DFT results

We ran MACE-MPA-0 (machine-learned potential) on GdTiO₃ (space group P6₃/mmc, no. 194) and found that its C44 is 66.15 GPa, its Poisson's ratio ν_H in the Hill approximation is 0.357, its longitudinal wave speed c_L in a polycrystal is 5.982 km/s, its polycrystalline transverse sound velocity is 2.821 km/s and its θ_D from elastic constants is 400.2 K. When HfPt2Se5Te (space group P3m1) is calculated with PBEsol (remark: doubtful: it includes the strain energy of another functional's geometry), the heat of formation is -0.59 eV atom⁻¹. When InNi₄ (space group Immm, no. 71) (FM state) is calculated with r²SCAN, the heat of formation is 0.03 eV atom⁻¹. When In3Al5As3Sb5 (space group R3m) is calculated with PBEsol, the volume per atom is 28.7 Å^3/atom. We ran HSE12 on AgCu₂In₅ (space group Cm, no. 8) (-1.6% (001) biaxial strain) and found that its E_strain is 3.472 meV per atom and its average in-plane stress (tensile positive) is -1.392 GPa. When C₄H₂₄Cl₂N₈NiO₈S₄ (space group P1̄, no. 2) is calculated with PBEsol+SOC, the largest on-site spin moment is 1.465 μB and the maximum magnitude of the site-projected orbital moment is 0.113 μB. We ran LDA on CS2 (space group Cmce) (at 0.5 GPa) and found that its calculated lowest direct bandgap is 2.162 eV. We ran PBEsol on HfGe₂Si₃N₈ (space group Cc, no. 9) and found that its lowest zone-centre optic mode frequency (negative when imaginary) is 88.38 1/cm, its average high-frequency dielectric constant is 5.030 and its static refractive index n(0) averaged over directions is 2.243. We ran r2SCAN+D3(BJ) on C5H5Br2N (space group Pca21) (at 3 GPa) and found that its volume per atom is 11.3 Å^3/atom. When C5H5Br2N (Pca21) at ambient pressure is measured, the volume is 13.58 Å³/atom (297 K, diffraction). When CsLiTeSe (space group P3m1, no. 156) is calculated with rSCAN, the m_h* (harmonic average over directions) is 1.175 m_e. When a two-dimensional crystal of platinum dioxide is calculated with PBEsol, the m_h* (harmonic average over directions) is 2.823 m_e and the average in-plane Young's modulus of the sheet is 139.4 N/m. We ran BEEF-vdW on NiCrSb₂ (space group P6₃/mmc, no. 194) (remark: not the ground state) and found that its volume per atom is 20.4 Å^3/atom. When Hf₄O (space group Pm3̄m, no. 221) is calculated with MACE-MPA-0 (machine-learned potential), the heat of formation is -1.11 eV atom⁻¹. We ran HSE06 on Ba2CoCuN2 (space group Pmmm) and found that its largest on-site spin moment is 1.760 μB. When InHCl₂ (space group P2₁/m, no. 11) is calculated with HSE06+BSE, the 589 nm refractive index with excitonic contributions included is 2.354. We ran r²SCAN on Ti₃Co₄Ag (space group R3̄m, no. 166) and found that its C33 is 285.2 GPa, its C44 is 45.52 GPa, its Poisson's ratio ν_H in the Hill approximation is 0.375, its longitudinal wave speed c_L in a polycrystal is 5.759 km/s, its polycrystalline transverse sound velocity is 2.578 km/s and its θ_D from elastic constants is 369.8 K.